When bulk CdS (sphalerite, F-43m) is measured, the band gap is 2.42 eV (298 K). HSE predicts that the (110) surface of zinc blende cadmium sulphide (16.7 Å thick film) has a calculated lowest direct band-gap energy E<sub>dir</sub> of 2.358 eV.
Measurements on GeBiSbTe4 (trigonal, R-3m) find a band gap of 0.2 eV. HSE predicts that GeBiSbTe4 (space group R3m) has a calculated lowest direct band-gap energy E<sub>dir</sub> of 0.427 eV.
Measurements on bulk SnO (P4/nmm) find a smallest direct gap of 2.27 eV. PBE+D3(BJ) gives a sheet of SnO (space group Pmn21) (4 layers) a calculated lowest direct band-gap energy E<sub>dir</sub> of 2.002 eV.
LDA predicts that the (010) surface of Si3Ge (space group Imm2) (19.3 Å film, hydrogen-capped) has a calculated lowest direct band-gap energy E<sub>dir</sub> of 0.486 eV.
HSE06@PBE gives a freestanding sheet of HfSSe (space group P2<sub>1</sub>/m) (number of layers: 1) a calculated lowest direct band-gap energy E<sub>dir</sub> of 1.642 eV.
HSE gives the (010) surface of SnGeSi<sub>4</sub> (space group Cm) (H-terminated 4.0 Å slab) a calculated lowest direct band-gap energy E<sub>dir</sub> of 2.824 eV.
GGA-PBE predicts that the (0001) surface of AgCu<sub>3</sub>O<sub>2</sub> (space group R-3m) (9.2 Å thick film) has a calculated lowest direct band-gap energy E<sub>dir</sub> of 0.990 eV.
HSE06@PBE predicts that the (010) surface of In<sub>2</sub>Hf<sub>2</sub>O<sub>7</sub> (space group C2/m) (4.5 Å thick film) has a calculated lowest direct band-gap energy E<sub>dir</sub> of 4.189 eV.
HSE06@PBE predicts that the (010) surface of monoclinic zinc tungstate (11.6 Å thick film) has a calculated lowest direct band-gap energy E<sub>dir</sub> of 4.898 eV.
HSE gives Hg2Zn2Se2TeS (space group R3m) a calculated lowest direct band-gap energy E<sub>dir</sub> of 0.666 eV.
r²SCAN gives the (010) surface of lanthanum yttrium oxide (space group P2<sub>1</sub>/m) (5.6 Å thick film) a calculated lowest direct band-gap energy E<sub>dir</sub> of 3.132 eV.
In experiments on bulk V2O5 (Pmmn), the smallest direct gap is 2.3 eV (powder, diffuse reflectance). PBE+D3(BJ) predicts that a freestanding sheet of alpha-vanadium(V) oxide (space group Pmmn) (number of layers: 1) has a calculated lowest direct band-gap energy E<sub>dir</sub> of 2.377 eV.